Formula  Space group  Case  experiment  Theory  Remark  Result
NbInGa  No. 63  -  -  DFT-r2SCAN  -  near-Fermi-level density of states (DOS, window half-width ≈ 0.2 eV) 0.327 states/eV per atom
Cu$_{6}$TaVSe$_{8}$  No. 115  -  -  DFT-PBEsol  -  lowest zone-centre optic mode frequency (negative when imaginary) 38.36 cm^-1; average κ$_{L}$ at 300 K 5.713 W/(m·K); κ$_{L}$ (⊥ c, 300 K) 5.738 W/(m·K); c-axis component of the lattice thermal conductivity tensor at 300 K 5.663 W/(m·K); average κ$_{L}$ at 300 K (isotopically pure) 5.777 W/(m·K)
LaCo$_{2}$B$_{2}$  No. 139  -  band gap = 0 eV (metallic, no gap)  DFT (LDA)  -  theoretical E$_{gap}$ 0.00 eV
MoBr$_{6}$  No. 148  pressure: 2 GPa  -  DFT (LDA)  -  volume per atom 24.4 Å^3/atom
PdMn$_{3}$B$_{2}$  No. 42  -  -  optB86b-vdW  -  near-Fermi-level density of states (DOS, window half-width ≈ 0.2 eV) 0.812 states/eV per atom; spin polarisation near the Fermi level 9.16 %; largest local spin magnetic moment μ$_{spin}$ 2.725 μB
NaCaLuH6  P-6  -  -  DFT-r2SCAN  -  volume per atom 10.8 Å^3/atom
PdTeO$_{3}$  No. 11  -  -  r2SCAN+rVV10  -  shortest Te–neighbor distance in the first coordination shell 1.890 Å; maximum first-shell bond length around tellurium 1.961 Å
VCu$_{3}$  No. 221  -  -  DFT-r2SCAN  without LO-TO splitting  ω$_{max}$(Γ) 262 cm^-1